When a substitutional bismuth impurity at the tellurium site (BiTe) (site 4 of 4) in cadmium mercury telluride (Cd3HgTe4) [#160] (sublattice concentration 1/16) is calculated with AM05 (remark: doubtful: the moment doesn't fit the electron count, so bands are partly filled on this k-mesh), the theoretical gap between filled and empty levels is 0.000 eV.

When a neutral missing hafnium atom (VHf) (next to 3 Se and 3 Te) in HfTaSe3Te [#6] (24 atoms per supercell) is calculated with r2SCAN+D3(BJ), the mean outward shift of the defect site's first shell of neighbours is -0.049 Å and the largest shift of a host atom is 0.334 Å.

We ran MACE-MPA-0 (machine-learned potential) on BaAlSiH(11-20) [#156] (4.3 Å slab) and found that its surface energy is 0.79 J/m².

When a neutral nitrogen self-interstitial (N_i) in yttrium scandium nitride (YScN2) [#156] (36 atoms per supercell) is calculated with DFT-PBEsol, the net spin moment of the cell is 1.062 μB and the largest spin moment on one atom is 0.143 μB.

When a (111)-oriented film of LaIn3 intermetallic (thickness ≈ 8 Å, Pb substituted for the outermost In) is calculated with DFT-PBEsol, the theoretical band gap is 0.00 eV.

We ran DFT-r2SCAN on a substitutional niobium impurity at the hafnium site (NbHf) in tetratantalum hafnium pentacarbide [#166] (sublattice concentration 1/4) and found that its density of states within about 0.4 eV of the Fermi level is 0.282 states/eV per atom.

We ran DFT (LDA) on neutral silicon on the germanium site (SiGe) in Co4GeSi3 [#146] (vs. pure elements, 32 atoms/cell) (remark: doubtful: it includes the strain energy of another functional's geometry) and found that its formation energy is -0.83 eV.

When Ca3Ag3AsP2 [#174] is calculated with PET-MAD-S 1.6 (machine-learned potential), the formation energy is -0.88 eV per atom.

When a freestanding sheet of Al2PBr is calculated with HSEsol, the theoretical band gap is 1.01 eV.

We ran DFT (LDA) on a freestanding sheet of titanium tin selenide (TiSnSe4) [#10] (thickness of 2 layers) and found that its work function is 6.01 eV.

When the (001) surface of NbW [Cmme] (9.2 Å film) is calculated with DFT-PBE, the work function is 4.48 eV.

When MoPt2-type VPt2 [Immm] is calculated with DFT-PBEsol, the volume is 14.1 Å³ per atom. As measured, VPt2 (Immm) has a volume of 14.39 Å³/atom (diffraction).

When a substitutional sulfur impurity at the bromine site (SBr) in RbKBrI [#160] (sublattice concentration 1/7) is calculated with DFT-HSE06, the theoretical widest gap near the Fermi level is 3.093 eV, the theoretical gap between filled and empty levels is 1.858 eV, the net spin moment of the cell is 1 μB and the largest spin moment on one atom is 0.509 μB.

We ran WC on a neutral missing oxygen atom (VO) (next to 6 Zn) in magnesium zinc oxide (MgZnO2) [#166] (vs. pure elements, 32 atoms/cell) (remark: doubtful: it includes the strain energy of another functional's geometry) and found that its formation energy is 5.03 eV.

We ran vdW-DF-cx on a (110)-oriented film of RuRhAl2 intermetallic (thickness ≈ 10 Å, Si substituted for the outermost Al) and found that its work function is 4.93 eV.

When Zn3SO2 [#36] is calculated with AM05 (remark: doubtful: it includes the strain energy of another functional's geometry), the formation energy is -1.14 eV per atom.